Calculated properties

MgCd3Te4(102) surface (I-42m, No. 121) by r2SCAN+rVV10 -> valence band maximum below the vacuum level 5.67 eV
Ta13VB4C12 (P-3m1, No. 164), H interstitial (H_i) by r2SCAN -> E_bind (single H interstitial) -1.86 eV, V(host + one H atom) − V(host) 2.7 Å3, total magnetic moment of the cell with one extra H atom relative to the pristine cell 0.00 Bohr magnetons
Sn2Nb2O7 (Pc, No. 7) by r2SCAN -> magnetization M 0.00 μB/atom
MoTe2 (molybdenum(IV) telluride) (P63/mmc, No. 194) by HSE06+D3 -> ΔHf -0.31 eV/atom; vs measured: MoTe2 (P21/m): formation enthalpy -84 kJ/mol (powder, 298.15 K, quoted from O'Hare and Hope)
Pt4Pb (P4/m, No. 83) by PBEsol -> ΔHf -0.02 eV/atom
HfTa3Ni2 (Fmm2, No. 42) by r2SCAN -> magnetization M 0.00 μB/atom
Hf2Sn4Ta2O13 (P1) by r2SCAN -> ΔHf -2.61 eV/atom
CaNi7Al8 (R3m), (0001) surface, no spin by r2SCAN -> surface energy 0.95 J/m2